## monoclinic Mg2AgZn2Hg in C2/m, +2.25% (001) biaxial strain, out-of-plane dimension fixed
hybrid DFT (HSE06) results
remark: without LO-TO splitting
maximum zone-center phonon frequency (no LO-TO splitting): 224 1/cm

## tetragonal Co4Ga3Ge in P4/mmm, [110] axis strained uniaxially by +0.5%
DFT (r2SCAN) results
remark: without LO-TO splitting
maximum zone-center phonon frequency (no LO-TO splitting): 251 1/cm

## rhombohedral Ca3Nb2O8 in R-3m
MACE-MPA-0 (machine-learned potential) results
remark: without LO-TO splitting
maximum zone-center phonon frequency (no LO-TO splitting): 879 1/cm

## hexagonal TaTiCN in P-6m2
DFT-PBEsol results
remark: without LO-TO splitting
maximum zone-center phonon frequency (no LO-TO splitting): 680 1/cm

## Si4S7O in P1
MACE-MPA-0 (machine-learned potential) results
remark: without LO-TO splitting
maximum zone-center phonon frequency (no LO-TO splitting): 899 1/cm

## rhombohedral ordered K0.5Na0.5F in R-3m
DFT-PBEsol results
remark: without LO-TO splitting
maximum zone-center phonon frequency (no LO-TO splitting): 486 1/cm

## tetragonal MgAl2Se4 in I-42m, (001)-plane biaxial strain: +1.5%
DFT (r2SCAN) results
remark: without LO-TO splitting
maximum zone-center phonon frequency (no LO-TO splitting): 407 1/cm

## TaIr2Cu in I4/mmm, -0.8% biaxial strain in the (001) plane
hybrid DFT (HSE06) results
remark: without LO-TO splitting
maximum zone-center phonon frequency (no LO-TO splitting): 212 1/cm

## tetragonal CuZn2GaS4 in I-42m
DFT-PBEsol results
remark: without LO-TO splitting
maximum zone-center phonon frequency (no LO-TO splitting): 352 1/cm

## rhombohedral SrThBr6 in R-3, +2% (0001) biaxial strain, out-of-plane dimension fixed
DFT (r2SCAN) results
remark: without LO-TO splitting
maximum zone-center phonon frequency (no LO-TO splitting): 186 1/cm

## tetragonal AlGa2PBi2 in I-4m2
DFT-PBEsol results
remark: without LO-TO splitting
maximum zone-center phonon frequency (no LO-TO splitting): 322 1/cm

## orthorhombic ordered BaMg0.5Cd1.5Ge2 in C222, (001)-plane biaxial strain: +1%
DFT-PBEsol results
remark: without LO-TO splitting
maximum zone-center phonon frequency (no LO-TO splitting): 233 1/cm

## zircon-type ScVO4 in I41/amd
DFT (r2SCAN) results
remark: without LO-TO splitting
maximum zone-center phonon frequency (no LO-TO splitting): 934 1/cm
experiment: highest zone-centre phonon 914.2 cm⁻¹ (powder, Raman)

## cubic MgTiIrIn in F-43m
DFT-PBEsol results
remark: without LO-TO splitting
maximum zone-center phonon frequency (no LO-TO splitting): 312 1/cm

## tetragonal CsAgPo in P4/nmm, (001)-plane biaxial strain: +3%
PBEsol+D3(BJ)-ATM+SOC results
remark: without LO-TO splitting
maximum zone-center phonon frequency (no LO-TO splitting): 98 1/cm

## tetragonal barium metatantalate (BaTa2O6) in P4/mmm
DFT (LDA) results
remark: without LO-TO splitting
maximum zone-center phonon frequency (no LO-TO splitting): 900 1/cm

## cubic Rb2SeI6 in Fm-3m
DFT-PBEsol results
remark: without LO-TO splitting
maximum zone-center phonon frequency (no LO-TO splitting): 188 1/cm

## trigonal hafnium tungstate (HfW2O8) in P-3m1
r2SCAN+D3(BJ) results
remark: without LO-TO splitting
maximum zone-center phonon frequency (no LO-TO splitting): 1060 1/cm

## rhombohedral ordered Ga0.6Al0.4P0.2As0.8 in R3m
GFN1-xTB (tight binding) results
remark: without LO-TO splitting
maximum zone-center phonon frequency (no LO-TO splitting): 355 1/cm

## HfTi2SiC4 in P3m1, +1.6% biaxial strain in the (0001) plane, other dimensions held
DFT-PBEsol results
remark: without LO-TO splitting
maximum zone-center phonon frequency (no LO-TO splitting): 780 1/cm

## CsCuTe in P63/mmc
BEEF-vdW results
remark: without LO-TO splitting
maximum zone-center phonon frequency (no LO-TO splitting): 139 1/cm

## orthorhombic Zr2AuGa in Pmmm
PET-OMat-S (machine-learned potential) results
remark: without LO-TO splitting
maximum zone-center phonon frequency (no LO-TO splitting): 216 1/cm

## trigonal cadmium dichloride (CdCl2) in P3m1
HSE06+D3(BJ) results
remark: without LO-TO splitting
maximum zone-center phonon frequency (no LO-TO splitting): 245 1/cm

## cubic barium fluorotitanate (BaTiF6) in Fm-3m
HSEsol results
remark: without LO-TO splitting
maximum zone-center phonon frequency (no LO-TO splitting): 651 1/cm